Computed values

Task: estimate the r²SCAN+rVV10 result for SnS in P-1.
Answer: V/N 24.8 A^3/atom
Experimentally, SnS (Pnma) has a volume of 24.31 Å³/atom (diffraction).

Q: What does r2SCAN give for Y₂CoRhGa₄ in Amm2, orthorhombic?
A: The V/N is 17.7 A^3/atom.

Task: estimate the r²SCAN+rVV10 result for AuS₂Cl₂ in P-1, triclinic.
Answer: V/N 25.2 A^3/atom

Q: What does r2SCAN give for La₃CO₂ in Immm, orthorhombic?
A: The V/N is 18.4 A^3/atom.

Task: estimate the r²SCAN+U result for LiMnCl₃ in R-3, rhombohedral.
Answer: V/N 20.7 A^3/atom

Task: estimate the r2SCAN result for LiMgRhF₆ in P4₂nm, tetragonal.
Answer: V/N 10.9 A^3/atom

Task: estimate the r2SCAN result for CuMgO₂ in Cmmm, orthorhombic.
Answer: V/N 10.4 A^3/atom

Task: estimate the r2SCAN result for Sr3MgIn3 in C2/m.
Answer: V/N 34.1 A^3/atom

Q: What does r²SCAN+rVV10 give for Sr₃LaSe₄ in Cmmm, orthorhombic?
A: The V/N is 29.6 A^3/atom.

Task: estimate the r²SCAN+rVV10 result for AgSbBr₆ in P4₂/m, tetragonal.
Answer: V/N 29.6 A^3/atom

Q: What does r²SCAN+rVV10 give for CsInSnBr₄ in I4mm, tetragonal?
A: The V/N is 40.2 A^3/atom.

Q: What does r2SCAN give for Ba₂PdInO₆ in Fm-3m, cubic?
A: The V/N is 13.9 A^3/atom.

Task: estimate the r2SCAN result for Cr₃FeRh₄ in I4/mmm, tetragonal.
Answer: V/N 13.4 A^3/atom

Q: What does r²SCAN+rVV10 give for C₂₀H₂₀N₆NiO₁₀ in P-1, triclinic?
A: The V/N is 9.2 A^3/atom.

Task: estimate the r2SCAN result for TaVMn in Imma, orthorhombic.
Answer: V/N 14.2 A^3/atom

Q: What does r2SCAN give for BaCa₂MgCu in P4/mmm, tetragonal?
A: The V/N is 34.3 A^3/atom.